RhTi2S4 (space group C2/m) by DFT (r2SCAN) → Rh–S nearest-neighbor distance 2.41 Å, Ti–S nearest-neighbor distance 2.41 Å
Au4CuGe (space group C2/m) by DFT (r2SCAN) → Im ε_inter at ħω = 3 eV 9.8, Im ε_inter at ħω = 5 eV 5.6
AsI3F6 (space group P-1) by r2SCAN+rVV10 → C45 -0.4 GPa, C46 -0.1 GPa, C56 -0.9 GPa
CaMg3Ga (space group P21/m) by DFT (r2SCAN) → absolute value of the nuclear quadrupole coupling constant of gallium 10.3 MHz, highest NQR transition frequency for Ga 5.23 MHz
BaSe2 (space group C2/m) by r2SCAN+rVV10 → electric field gradient Vzz at Ba 6.55 ×10²¹ V/m², barium electric field gradient (EFG) asymmetry parameter 0.07, absolute value of the nuclear quadrupole coupling constant of barium 37.4 MHz, highest NQR transition frequency for Ba 18.7 MHz, electric field gradient Vzz at Se 55.9 ×10²¹ V/m², selenium electric field gradient (EFG) asymmetry parameter 0.15
Ni6Y12Ca (space group Im-3) by DFT (r2SCAN) → nearest-neighbour Ni–Ni distance 2.40 Å, Y–Ni nearest-neighbor distance 2.65 Å, Ca–Y nearest-neighbor distance 3.65 Å
ScCoSb (space group P63mc) by DFT (r2SCAN) → Co–Sb nearest-neighbor distance 2.58 Å, Sc–Co nearest-neighbor distance 2.74 Å
Rb3AgCu2F9 (space group P-3m1) by DFT (r2SCAN) → atomic volume 14.6 Å3/atom
Nb2ZrB4 (space group Immm) by DFT (r2SCAN) → ρλ along the worst axis 27.4 ×10⁻¹⁶ Ω m²
Pt5PdHf2 (space group Pbam) by DFT (r2SCAN) → reflectance dip wavelength 520 nm, reflectance R(λ_dip) 55 %
Cr2Tl3SbSe6 (space group C2/m) by r2SCAN+rVV10 → density of states at the Fermi level 0.081 per eV per atom
C10H8N4O14SYb2 (space group C2/c) by r2SCAN+rVV10 → valence-band density-of-states effective mass 3.8 m_e, effective valence band density of states (300 K) 1.9e+20 cm⁻³, energy separation to the next valence band of the same spin 0.00 eV, energy spacing ΔE between the α- and β-spin valence-band tops 0.02 eV
U3PtTl2O12 (space group R-3m) by DFT (r2SCAN) → energy separation ΔE to the next valence band 0.26 eV
Ag2MnSiSe4 (space group I-42m) by hybrid DFT (HSE06) → calculated band-gap energy 1.84 eV
Ag2LaCa (space group P4/mmm) by DFT (r2SCAN) → ΔEf -0.27 eV/atom
DyLiP4O12 (space group C2/c) by DFT (r2SCAN) → atomic volume 12.2 Å3/atom; vs measured: volume 12.28 Å³/atom (295 K, diffraction)
La2Pd3ZnSb4 (space group P-4m2) by DFT (r2SCAN) → theoretical density 8.26 g/cm3
Pt2CaAs2 (space group P4/nmm) by DFT (r2SCAN) → density of states at the Fermi level with spin-orbit coupling 0.52 per eV per atom
Cr2NaCs3Cl9 (space group P-3m1) by hybrid DFT (HSE06) → calculated band-gap energy 0.49 eV
GdCs3O3 (space group C2/m) by r2SCAN+rVV10 → O 2p electron count per atom (filled states) 5.1, centroid of the occupied O 2p PDOS (E_VBM = 0) -0.81 eV
OsLaBa2O6 (space group Fm-3m) by DFT (r2SCAN) → Curie-Weiss temperature θCW -332 K
CsRbK2I4 (space group P2/m) by r2SCAN shifted to the HSE06 gap+SOC → refractive index extrapolated to infinite wavelength 1.71, ion-clamped dielectric constant 2.94, RI at 589 nm 1.75, birefringence in the long-wavelength limit 0.003, birefringence (λ = 589 nm) 0.004, Vd 26
TlN2O6 (space group P1) by DFT (r2SCAN) → Pugh's ductility index (B/G) 1.71, longitudinal wave speed cL 2.09 km/s, shear sound velocity 1.20 km/s, average sound velocity 1.33 km/s, T_Debye 162 K, κ_min 0.42 W/mK
Ir5Sc2Sb (space group Pbam) by DFT (r2SCAN) → density of states at the Fermi level 0.45 per eV per atom